Computed values

MAX-phase Mo2GaC by r2SCAN meta-GGA => phonon resistivity ρ_ph perpendicular to c at T = 300 K 25.32 uOhm cm, phonon-limited resistivity along the c axis at 300 K 74.48 uOhm cm, electron-phonon coupling parameter 0.875, conduction-electron mean free path at 300 K 3.175 nm
NiRu2 in P-3m1, in the NiCu2 lattice by r2SCAN meta-GGA => phonon resistivity ρ_ph perpendicular to c at T = 300 K 9.073 uOhm cm, phonon-limited resistivity along the c axis at 300 K 12.50 uOhm cm, electron-phonon coupling parameter 0.644, conduction-electron mean free path at 300 K 4.654 nm
TiAuZn2 in P4/mmm by r2SCAN meta-GGA => phonon resistivity ρ_ph perpendicular to c at T = 300 K 22.85 uOhm cm, phonon-limited resistivity along the c axis at 300 K 48.49 uOhm cm, electron-phonon coupling parameter 0.627, conduction-electron mean free path at 300 K 3.494 nm
VAgZn2 in P4/mmm, in the VAgAl2 lattice by r2SCAN meta-GGA => phonon resistivity ρ_ph perpendicular to c at T = 300 K 23.01 uOhm cm, phonon-limited resistivity along the c axis at 300 K 31.25 uOhm cm, electron-phonon coupling parameter 0.445, conduction-electron mean free path at 300 K 5.318 nm
Pd5CdAs in P4/mmm, in the Pd5InAs lattice by r2SCAN meta-GGA => phonon resistivity ρ_ph perpendicular to c at T = 300 K 9.187 uOhm cm, phonon-limited resistivity along the c axis at 300 K 7.898 uOhm cm, electron-phonon coupling parameter 0.172, conduction-electron mean free path at 300 K 18.43 nm
Hf4N2AsTe in P-6m2, in the Hf4C2AsTe lattice by DFT (PBEsol) => phonon resistivity ρ_ph perpendicular to c at T = 300 K 42.89 uOhm cm, phonon-limited resistivity along the c axis at 300 K 29.35 uOhm cm, electron-phonon coupling parameter 0.522, conduction-electron mean free path at 300 K 4.971 nm
MAX-phase V2GaN by DFT (PBEsol) => phonon resistivity ρ_ph perpendicular to c at T = 300 K 20.82 uOhm cm, phonon-limited resistivity along the c axis at 300 K 61.73 uOhm cm, electron-phonon coupling parameter 0.514, conduction-electron mean free path at 300 K 3.825 nm
Ag2Pt5Cu in I4/mmm by r2SCAN meta-GGA => phonon resistivity ρ_ph perpendicular to c at T = 300 K 7.055 uOhm cm, phonon-limited resistivity along the c axis at 300 K 10.19 uOhm cm, electron-phonon coupling parameter 0.228, conduction-electron mean free path at 300 K 13.54 nm
bct In, uniaxially strained by +2% along [001], zero transverse strain by DFT (PBEsol) => phonon resistivity ρ_ph perpendicular to c at T = 300 K 8.216 uOhm cm, phonon-limited resistivity along the c axis at 300 K 8.151 uOhm cm, electron-phonon coupling parameter 0.892, conduction-electron mean free path at 300 K 9.486 nm; vs observed: unstrained In (I4/mmm): resistivity = 8.33 μΩ cm (in the basal plane, 298 K), electron–phonon coupling constant = 0.81; unstrained In (tetragonal, I4/mmm): resistivity = 8 μΩ cm (single crystal, along c, 298 K)
MoRuSi in I4mm by r2SCAN meta-GGA => phonon resistivity ρ_ph perpendicular to c at T = 300 K 30.19 uOhm cm, phonon-limited resistivity along the c axis at 300 K 60.63 uOhm cm, electron-phonon coupling parameter 0.990, conduction-electron mean free path at 300 K 4.282 nm
CaPd2SiAs in I4mm by r2SCAN meta-GGA => phonon resistivity ρ_ph perpendicular to c at T = 300 K 45.65 uOhm cm, phonon-limited resistivity along the c axis at 300 K 17.45 uOhm cm, electron-phonon coupling parameter 0.530, conduction-electron mean free path at 300 K 5.582 nm
Zn in R-3m by DFT (PBEsol) => phonon resistivity ρ_ph perpendicular to c at T = 300 K 7.072 uOhm cm, phonon-limited resistivity along the c axis at 300 K 9.254 uOhm cm, electron-phonon coupling parameter 0.708, conduction-electron mean free path at 300 K 9.977 nm; vs observed: Zn (P63/mmc): resistivity = 6.06 μΩ cm (single crystal, along c, 298 K), electron–phonon coupling constant = 0.38 (by McMillan's formula, from measured Tc with mu* = 0.13); Zn (hexagonal, P63/mmc): resistivity = 5.9 μΩ cm (single crystal, in the basal plane, 298 K)
HfTiCSb in P63mc by r2SCAN meta-GGA => phonon resistivity ρ_ph perpendicular to c at T = 300 K 24.52 uOhm cm, phonon-limited resistivity along the c axis at 300 K 40.73 uOhm cm, electron-phonon coupling parameter 0.597, conduction-electron mean free path at 300 K 4.432 nm
TiTaNb2Mo4 in R-3m by r2SCAN meta-GGA => phonon resistivity ρ_ph perpendicular to c at T = 300 K 13.08 uOhm cm, phonon-limited resistivity along the c axis at 300 K 13.53 uOhm cm, electron-phonon coupling parameter 0.588, conduction-electron mean free path at 300 K 6.006 nm
W4Cu in I4/mmm by r2SCAN meta-GGA => phonon resistivity ρ_ph perpendicular to c at T = 300 K 79.16 uOhm cm, phonon-limited resistivity along the c axis at 300 K 64.98 uOhm cm, electron-phonon coupling parameter 0.950, conduction-electron mean free path at 300 K 2.992 nm
Nb2TiAu2 in I4/mmm by r2SCAN meta-GGA => phonon resistivity ρ_ph perpendicular to c at T = 300 K 39.02 uOhm cm, phonon-limited resistivity along the c axis at 300 K 84.34 uOhm cm, electron-phonon coupling parameter 0.673, conduction-electron mean free path at 300 K 2.646 nm
HfZrCN in R3m by r2SCAN meta-GGA => phonon resistivity ρ_ph perpendicular to c at T = 300 K 11.77 uOhm cm, phonon-limited resistivity along the c axis at 300 K 12.73 uOhm cm, electron-phonon coupling parameter 0.475, conduction-electron mean free path at 300 K 9.100 nm
TiMoCN in P31m by r2SCAN meta-GGA => phonon resistivity ρ_ph perpendicular to c at T = 300 K 127.6 uOhm cm, phonon-limited resistivity along the c axis at 300 K 76.22 uOhm cm, electron-phonon coupling parameter 0.940, conduction-electron mean free path at 300 K 1.898 nm
La2NCl in R-3m by r2SCAN meta-GGA => phonon resistivity ρ_ph perpendicular to c at T = 300 K 26.28 uOhm cm, phonon-limited resistivity along the c axis at 300 K 368.4 uOhm cm, electron-phonon coupling parameter 0.237, conduction-electron mean free path at 300 K 10.84 nm
Mo2Ga in I4/mmm by r2SCAN meta-GGA => phonon resistivity ρ_ph perpendicular to c at T = 300 K 66.06 uOhm cm, phonon-limited resistivity along the c axis at 300 K 47.82 uOhm cm, electron-phonon coupling parameter 1.579, conduction-electron mean free path at 300 K 2.215 nm
trigonal Ti2C in R-3m by DFT (PBEsol) => phonon resistivity ρ_ph perpendicular to c at T = 300 K 20.19 uOhm cm, phonon-limited resistivity along the c axis at 300 K 38.74 uOhm cm, electron-phonon coupling parameter 0.320, conduction-electron mean free path at 300 K 5.827 nm
hexagonal VB2 by r2SCAN meta-GGA => phonon resistivity ρ_ph perpendicular to c at T = 300 K 9.180 uOhm cm, phonon-limited resistivity along the c axis at 300 K 6.422 uOhm cm, electron-phonon coupling parameter 0.314, conduction-electron mean free path at 300 K 9.533 nm; vs observed: resistivity = 16 μΩ cm (AlB2 type, 293 K), resistivity = 23 μΩ cm (298 K)
D019 Ti3In by DFT (PBEsol) => phonon resistivity ρ_ph perpendicular to c at T = 300 K 99.42 uOhm cm, phonon-limited resistivity along the c axis at 300 K 43.35 uOhm cm, electron-phonon coupling parameter 0.300, conduction-electron mean free path at 300 K 3.940 nm
Lu2AuO2 in I4/mmm by r2SCAN meta-GGA => phonon resistivity ρ_ph perpendicular to c at T = 300 K 13.08 uOhm cm, phonon-limited resistivity along the c axis at 300 K 1711 uOhm cm, electron-phonon coupling parameter 0.372, conduction-electron mean free path at 300 K 11.37 nm
IrRh3 in I4/mmm by DFT (PBEsol) => phonon resistivity ρ_ph perpendicular to c at T = 300 K 5.549 uOhm cm, phonon-limited resistivity along the c axis at 300 K 6.185 uOhm cm, electron-phonon coupling parameter 0.373, conduction-electron mean free path at 300 K 7.660 nm
MgTa2C in R-3m by r2SCAN meta-GGA => phonon resistivity ρ_ph perpendicular to c at T = 300 K 34.65 uOhm cm, phonon-limited resistivity along the c axis at 300 K 29.10 uOhm cm, electron-phonon coupling parameter 0.288, conduction-electron mean free path at 300 K 11.31 nm
rutile IrO2 by DFT (PBEsol) => phonon resistivity ρ_ph perpendicular to c at T = 300 K 6.902 uOhm cm, phonon-limited resistivity along the c axis at 300 K 11.08 uOhm cm, electron-phonon coupling parameter 0.155, conduction-electron mean free path at 300 K 16.46 nm; vs observed: resistivity = 28 μΩ cm (rutile, single crystal, in the basal plane, 300 K, resistivity), resistivity = 49 μΩ cm (rutile, single crystal, along c, 300 K, resistivity)
SrGa3 in R-3m by r2SCAN meta-GGA => phonon resistivity ρ_ph perpendicular to c at T = 300 K 28.90 uOhm cm, phonon-limited resistivity along the c axis at 300 K 41.01 uOhm cm, electron-phonon coupling parameter 0.672, conduction-electron mean free path at 300 K 6.228 nm
WIr2Ga in P4/mmm, on the lattice of TaIr2Ga by DFT (PBEsol) => phonon resistivity ρ_ph perpendicular to c at T = 300 K 11.08 uOhm cm, phonon-limited resistivity along the c axis at 300 K 7.579 uOhm cm, electron-phonon coupling parameter 0.293, conduction-electron mean free path at 300 K 18.35 nm
Ti3C2Ge in P63/mmc, +0.8% biaxial strain in the (0001) plane by r2SCAN meta-GGA => phonon resistivity ρ_ph perpendicular to c at T = 300 K 15.75 uOhm cm, phonon-limited resistivity along the c axis at 300 K 21.65 uOhm cm, electron-phonon coupling parameter 0.276, conduction-electron mean free path at 300 K 9.643 nm; vs observed: unstrained Ti3C2Ge (MAX phase, P63/mmc): resistivity = 28 μΩ cm (300 K, residual resistivity ratio 5.6); unstrained Ti3C2Ge (P63/mmc): resistivity = 28.6 μΩ cm (ceramic)
V4InC2Sb in P-6m2 by r2SCAN meta-GGA => phonon resistivity ρ_ph perpendicular to c at T = 300 K 39.77 uOhm cm, phonon-limited resistivity along the c axis at 300 K 131.5 uOhm cm, electron-phonon coupling parameter 0.535, conduction-electron mean free path at 300 K 2.839 nm
LaTiIr2Ga in I-4m2 by r2SCAN meta-GGA => phonon resistivity ρ_ph perpendicular to c at T = 300 K 47.52 uOhm cm, phonon-limited resistivity along the c axis at 300 K 112.8 uOhm cm, electron-phonon coupling parameter 0.623, conduction-electron mean free path at 300 K 2.704 nm